First-principles data

r2SCAN meta-GGA gives a (110)-oriented surface of La3ZnIn2 (space group P4/mmm, No. 123) (10.6 Å thick layer) a work function of 2.93 eV.

MS-PBEl predicts that the (101) surface of W6Mo (space group I4/mmm) (9.4 Å film) has a work function of 3.92 eV.

r2SCAN+SOC gives a (010)-oriented surface of Pd2Se3 (space group Pbcn, No. 60) (13.0 Å thick layer) a work function of 5.54 eV.

vdW-DF-cx predicts that a (001)-oriented surface of Sr3Cu2Sn4 (space group C2/m, No. 12) (9.1 Å thick layer) has a work function of 2.31 eV.

HSE06 hybrid DFT gives a (110)-oriented surface of InNiGe (space group F-43m, No. 216) (8.4 Å thick layer) a work function of 4.54 eV.

DFT (PBEsol) gives a (010) thin film of V3WRu2 (~13 Å thick ({110} of the parent cubic lattice), outermost Ru replaced by Co) a work function of 4.71 eV.

r2SCAN meta-GGA predicts that a (0001)-oriented surface of Nb3W (space group R-3m, No. 166) (5.6 Å thick layer) has a work function of 3.58 eV.

optB88-vdW gives a (110)-oriented surface of WAu (space group Pm-3m, No. 221) (18.1 Å thick layer) a work function of 5.04 eV.

When TaSe2 (P63/mmc) is measured, the work function is 5.5 eV (film, 4 layers, in-situ ultraviolet photoemission). rVV10 predicts that a 2D sheet of tantalum diselenide (TaSe2) (space group R-3m, No. 166) (3L) has a work function of 4.83 eV.

DFT (PBEsol) gives a (100)-oriented surface of MgZr2In (space group I4/mmm, No. 139) (4.4 Å thick layer) a work function of 3.63 eV.

DFT (PBEsol) gives a (110)-oriented surface of NbFeIrAl (space group F-43m, No. 216) (4.3 Å thick layer) a work function of 4.54 eV.

r2SCAN+rVV10 gives the (10-11) surface of NiSn (space group P6/mmm) (5.2 Å film) a work function of 4.50 eV.

r2SCAN meta-GGA gives a (110)-oriented surface of MnCo5Ga4 (space group P4/mmm, No. 123) (8.0 Å thick layer) (remark: doubtful) a work function of 4.78 eV.

HSE06 hybrid DFT gives the (100) surface of UBN (space group Cmcm) (3.5 Å film) a work function of 3.19 eV.

DFT (PBEsol) gives a (001)-oriented surface of NbIr (space group P21/m, No. 11) (14.6 Å thick layer) a work function of 4.08 eV.

HSE06 hybrid DFT gives a (001)-oriented surface of CaMg3Zn (space group P21/m, No. 11) (7.8 Å thick layer) a work function of 3.12 eV.

r2SCAN meta-GGA gives a (100)-oriented surface of LaTiIr2Ga (space group I-4m2, No. 119) (4.1 Å thick layer) a work function of 3.55 eV.

r2SCAN meta-GGA gives the (100) surface of LaZrSi (space group P4/nmm) (4.3 Å film) a work function of 2.70 eV.

r2SCAN meta-GGA predicts that a (110)-oriented surface of Ag4Al (space group I4/m, No. 87) (13.5 Å thick layer) has a work function of 4.05 eV.

HSE06+D3(BJ) predicts that a 2D sheet of ditungsten trinitride (W2N3) (space group P63/mmc, No. 194) (2L) has a work function of 7.45 eV.

r2SCAN meta-GGA gives a (100)-oriented surface of VPd5 (space group Cmmm, No. 65) (7.7 Å thick layer) a work function of 4.81 eV.

DFT (PBEsol) predicts that a (010)-oriented surface of NbRh (space group P21/m, No. 11) (9.1 Å thick layer) has a work function of 4.58 eV.

HSE06 hybrid DFT predicts that a (110)-oriented surface of ScHfAg4 (space group P4/mmm, No. 123) (9.9 Å thick layer) has a work function of 4.33 eV.

DFT (PBEsol) gives a (110)-oriented surface of Ti2PdCu2 (space group P4/nmm, No. 129) (4.5 Å thick layer) a work function of 4.41 eV.